Simulation summary

| crystal | space group | case | method | remark | result | experimental value |
|---|---|---|---|---|---|---|
| monoclinic Ag3Nb5 | C2/m, monoclinic | - | DFT-LDA | doubtful: it includes the strain energy of another functional's geometry | ΔHf 0.30 eV atom⁻¹ | - |
| rhombohedral AlRuBi2O6 | R-3, rhombohedral | - | WC | - | calculated band-gap energy 0.00 eV | - |
| orthorhombic Ag2SiO3 (silver metasilicate) | P212121, orthorhombic | -0.75% (001) biaxial strain | HSE | - | calculated Eg (direct) 2.024 eV | - |
| trigonal GeSn3S5Te3 | P3m1, trigonal | keeping the ZrSn3S5Te3 lattice | r2SCAN+D3(BJ) | - | average nearest-neighbor distance 2.668 Å; mean distance between the germanium site and the 3 closest atoms 2.560 Å | - |
| tetragonal BiTi7 | I4/mmm, tetragonal | -3% (110) biaxial strain | MACE-MPA-0 (machine-learned potential) | - | strain energy 23.99 meV/atom; mean in-plane stress σ∥ (positive = tensile) -7.288 GPa | - |
| rhombohedral Mn2WV2 | R-3m, rhombohedral | - | r²SCAN | doubtful: a missing or small moment may come from starting with too little spin, or none | density of states N(E) averaged over approximately EF ± 0.2 eV 0.813 states/eV per atom | - |
| orthorhombic perovskite magnesium metagermanate | - | - | r²SCAN | - | ΔHf -2.30 eV atom⁻¹ | MgGeO3 (phase not stated): formation enthalpy = -1208.3 kJ/mol, or -2.5046 eV/atom (298 K) |
| hexagonal FeS (iron monosulfide) | P-6m2, hexagonal | P = 3 GPa | SevenNet-l3i5 (machine-learned potential) | not the ground state | volume 12.1 Å³/atom | FeS (P-62c) at ambient pressure: volume = 15.10 Å³/atom (diffraction) |
| monoclinic Pb4La5 | C2/m, monoclinic | - | r²SCAN | - | ΔHf -0.76 eV atom⁻¹ | Pb4La5 (Pnma): formation enthalpy = -621.3 kJ/mol, or -0.7155 eV/atom (300 K, direct isoperibol calorimetry) |
| tetragonal Al7Ni3Pt2Ir2 | P4/mmm, tetragonal | - | GGA-PBEsol | - | ΔHf -0.82 eV atom⁻¹ | - |
| cubic LiPd2Mn | Fm-3m, cubic | keeping the MnPd2Ga lattice | r²SCAN | - | magnetization M 1.17 μB per atom | - |
| triclinic C18H14O2Se2 | P-1, triclinic | -0.75% (010) biaxial strain | r2SCAN+D3(BJ) | doubtful | conduction-band effective mass 1.12 m0 | - |
| hexagonal Au3Co2Ti3 | P-62m, hexagonal | - | r²SCAN | - | lattice parameter a 6.835 Å; lattice parameter c 2.952 Å; density 11.85 g/cm^3; average nearest-neighbor distance 2.578 Å; shortest Ti–X distance (X in the first shell) 2.523 Å; longest Ti–neighbour distance in the first coordination sphere 2.952 Å | - |
| orthorhombic CoMoSi | Pnma, orthorhombic | - | HSEsol+SOC | - | calculated band-gap energy 0.00 eV | - |
| tetragonal InRh2Pu2 | P4/mbm, tetragonal | +0.8% uniaxial strain parallel to [100] | r²SCAN | - | density of states N(E) averaged over approximately EF ± 0.2 eV 1.335 states/eV per atom; near-EF spin polarization 69.39 %; maximum local spin moment 4.947 μB | - |
| orthorhombic Ga4PAsSb2 | Amm2, orthorhombic | - | DFT-LDA | - | Debye temperature from elastic wave velocities 301.9 K | - |
| tetragonal Co8Nb | I4/mmm, tetragonal | - | r²SCAN | doubtful | density of states N(E) averaged over approximately EF ± 0.2 eV 0.882 states/eV per atom | - |
| rhombohedral FeLiSe2 | R-3m, rhombohedral | - | r²SCAN | - | magnetization M 1.16 μB per atom | - |
| cubic In2Sr6O | Fm-3m, cubic | -0.5% uniaxial strain parallel to [111] | HSE | - | calculated band-gap energy 0.00 eV | - |
| Cu4Fe3Ni | P-4m2 | - | r²SCAN | doubtful: it includes the strain energy of another functional's geometry | ΔHf 0.11 eV atom⁻¹ | - |
| orthorhombic AgNb5 | Cmmm, orthorhombic | +0.8% uniaxial strain parallel to [001] | TASK | - | density of states N(E) averaged over approximately EF ± 0.2 eV 0.849 states/eV per atom | - |
| HfZr5N6 | P-62m | - | TM | - | volume 13.1 Å³/atom | - |
| hexagonal MoWN2 | P-6m2, hexagonal | - | HSE | - | calculated band-gap energy 0.00 eV | - |
| trigonal Rb3ClBr2 | P-3m1, trigonal | keeping the Cs3ClBr2 lattice | GW (G₀W₀@HSE06) | - | calculated band-gap energy 7.19 eV | - |